Task: estimate the r2SCAN+rVV10 result for Ga19P7Se13 in #8.
Answer: mean atomic volume 22.9 Å3/atom

Experiment gives AlBO3 (R-3c) a volume of 7.91 Å³/atom (diffraction).
Q: What does r²SCAN give for AlBO3 in P-62c?
A: The mean atomic volume is 8.4 Å3/atom.

Q: What does r²SCAN give for Ni2Ti2GeSi in #115?
A: The mean atomic volume is 14.5 Å3/atom.

Task: estimate the r²SCAN result for Ir2Al2CaSr3SbAsO6 in #7 (spin-unpolarized).
Answer: mean atomic volume 15.8 Å3/atom

Task: estimate the r²SCAN result for CuAu-ordered GaAs0.5P0.5.
Answer: mean atomic volume 21.4 Å3/atom

Q: What does r2SCAN+rVV10 give for Ga4As2S3 in #36?
A: The mean atomic volume is 22.5 Å3/atom.

Q: What does r2SCAN+rVV10 give for CuNOF4 in P-1?
A: The mean atomic volume is 12.2 Å3/atom.

Task: estimate the r2SCANh result for MgZnIn4Ge2N8 in Pc.
Answer: mean atomic volume 13.3 Å3/atom

Task: estimate the r2SCAN+U result for monazite-type praseodymium orthovanadate.
Answer: mean atomic volume 13.6 Å3/atom

Task: estimate the r2SCAN+rVV10 result for Zn4In15GaO4N16 in P1.
Answer: mean atomic volume 14.5 Å3/atom

Q: What does r2SCAN+rVV10 give for Fe2VSe3 (iron vanadium selenide) in #11?
A: The mean atomic volume is 20.2 Å3/atom.

Q: What does HSE give for CaLaNb2O3N3 in Pmc21?
A: The mean atomic volume is 13.1 Å3/atom.

Q: What does r2SCAN+D4 give for Al2Ge4O11 in #2?
A: The mean atomic volume is 13.5 Å3/atom.

Q: What does HSE give for PtGeS in #29?
A: The mean atomic volume is 16.9 Å3/atom.

Task: estimate the r²SCAN result for Ti3Mg2Lu2CaO12 in #142.
Answer: mean atomic volume 11.9 Å3/atom

Q: What does r²SCAN give for wurtzite GeSi in P63mc?
A: The mean atomic volume is 21.3 Å3/atom.

Task: estimate the r²SCAN result for Cs2Cu7Nb3Te12 (cesium copper niobium telluride) in #44.
Answer: mean atomic volume 31.2 Å3/atom

Task: estimate the r2SCAN+U result for YCuO2 (yttrium copper oxide) in #187.
Answer: mean atomic volume 15.0 Å3/atom

Task: estimate the r²SCAN result for W6BaBr11Cl3 in #146.
Answer: mean atomic volume 32.1 Å3/atom

Q: What does HSE give for Ba3Gd2W2O12 (barium gadolinium tungsten oxide) in #224?
A: The mean atomic volume is 15.6 Å3/atom.

When AgF (Fm-3m) is measured, the volume is 14.89 Å³/atom (diffraction).
Task: estimate the r2SCAN+rVV10 result for AgF in Pm-3m.
Answer: mean atomic volume 12.9 Å3/atom

Q: What does r2SCAN+rVV10 give for ordered Sn0.5Ge0.5Te in #186?
A: The mean atomic volume is 30.5 Å3/atom.

Q: What does r2SCAN+U give for Cu2Ta4O11 (copper tantalum oxide) in #14?
A: The mean atomic volume is 12.3 Å3/atom.

Q: What does r2SCAN+rVV10 give for Al2WSiON4 in P3m1?
A: The mean atomic volume is 10.3 Å3/atom.

Q: What does r2SCAN+rVV10 give for potassium thioantimonite (K3SbS3) in #198?
A: The mean atomic volume is 29.5 Å3/atom.

Q: What does r²SCAN give for Sn3Ca2RaTe3O18 in #149?
A: The mean atomic volume is 14.4 Å3/atom.

Q: What does r²SCAN give for ordered Na0.5Li0.5Si in #15?
A: The mean atomic volume is 22.1 Å3/atom.

Task: estimate the r²SCAN result for BiAuO2 (bismuth gold oxide) in #62.
Answer: mean atomic volume 17.9 Å3/atom

Q: What does r²SCAN give for intermetallic Y2Mn2Co15 in #166?
A: The mean atomic volume is 12.8 Å3/atom.

Q: What does r2SCAN+rVV10 give for BiInTe2 (bismuth indium telluride) in #166?
A: The mean atomic volume is 32.8 Å3/atom.

Q: What does r²SCAN give for Fe2BeSi3 in P-3m1?
A: The mean atomic volume is 10.1 Å3/atom.

Task: estimate the r²SCAN result for GdLuO3 in R3c.
Answer: mean atomic volume 14.3 Å3/atom